DFT results

Crystal	Space group	System	Theory	Remark	Result	measured
ordered InAl$_{0.5}$Ga$_{0.5}$O$_{3}$	No. 8	-	MACE-MPA-0 (machine-learned potential)	-	bulk elastic modulus 132 GPa	-
PbSnO2	P4/nmm	sheet, 3 layers	rev-vdW-DF2	doubtful	electron affinity χ 2.65 eV	-
ordered CdAs$_{0.5}$P$_{1.5}$	No. 5	-	PBEsol	doubtful	mean high-frequency relative permittivity 12.68; orientationally averaged refractive index in the long-wavelength limit 3.561	-
I$_{3}$P$_{3}$Sc$_{8}$	No. 2	-	PBE	-	density of electronic states g(E) within roughly 0.4 eV on either side of the Fermi level 0.817 states/eV per atom	-
disilicon dinitride oxide (Si$_{2}$N$_{2}$O)	No. 36	-	PBE	-	cell length a 8.966 Å; b-axis length 5.548 Å; unit-cell edge length c 4.896 Å; ρ$_{calc}$ 2.733 g/cm³; mean NN distance 1.677 Å; shortest interatomic distance d$_{min}$ 1.639 Å	a = 8.891, b = 5.478, c = 4.83 Å (diffraction, on the paper's own axes), density 2.81 g/cm³ (orthorhombic, theoretical (full) density)
NbO$_{8}$Ti$_{3}$	No. 65	neutral Vac$_{Ti}$ defect (site 2 of 2), pure-element reservoirs, 24-atom supercell	PET-MAD-S 1.6 (machine-learned potential)	-	defect formation energy 10.20 eV	-
dicopper antimonide (Cu$_{2}$Sb)	-	(001)-cut slab, ≈12 Å thick, Sb → As substitution at the outermost Sb sites	PBE	-	E$_{vac}$ − E$_{F}$ 4.50 eV	-
AlGa$_{2}$NP$_{2}$(0 1 0) slab	No. 8	7.3-Å-thick slab	PBE0@PBE	-	calculated band gap 3.25 eV	-
Al$_{6}$FeMo	No. 12	-	PBEsol	-	cell length a 8.910 Å; b-axis length 3.640 Å; unit-cell edge length c 7.796 Å; ρ$_{calc}$ 4.587 g/cm³; mean NN distance 2.646 Å; lattice parameter β (conventional cell) 116.1 degrees	-
D022 vanadium trialuminide	No. 139	-	r²SCAN	doubtful	density of electronic states g(E) within roughly 0.2 eV on either side of the Fermi level 0.157 states/eV per atom	-
InGa2As3	Pm	neutral O interstitial, 24-atom cell	r²SCAN	-	calculated max. energy gap near E$_{F}$ 0.529 eV; calculated energy separation between the highest filled and lowest empty states 0.529 eV	-
Ba4SeS3	Pm-3m	-	PBE	-	harmonic mean of the directional hole effective masses 0.550 m_e; Hill-averaged shear modulus G$_{H}$ 23.54 GPa; Young's modulus E in the Hill approximation 59.08 GPa; highest Γ-point phonon frequency of the simulation cell 157.0 cm-1; formation energy referenced to the Fm$\bar{3}$m phases of BaS and BaSe 9.693 meV/atom; Poisson's ratio ν$_{H}$ in the Hill approximation 0.255	-
zinc-blende aluminum nitride(1 1 0) slab	-	7.7-Å-thick slab	MS2	-	calculated smallest valence-to-conduction band gap at the same k-point 3.008 eV	AlN (F-43m): smallest direct gap 5.93 eV (film, spectroscopic ellipsometry)
zirconium disilicide (ZrSi$_{2}$)	No. 70	(0 0 1) surface, 11.2-Å-thick slab	PBE	-	E$_{vac}$ − E$_{F}$ 3.36 eV	ZrSi2 (Cmcm): work function 3.95 eV
WC-type molybdenum mononitride(11$\bar{2}$0) slab	-	7.2-Å-thick slab	LDA	-	calculated band gap 0.00 eV	bulk MoN (phase not stated): band gap 0 eV (a metal, no gap)
SrMn2P2	P-3m1	(11-20) surface, 5.7 Å film	PBEsol	-	density of electronic states g(E) within roughly 0.2 eV on either side of the Fermi level 0.660 states/eV per atom; spin polarization around the Fermi energy -17.36 %; largest single-site spin moment (m$_{max}$) 2.671 μB	-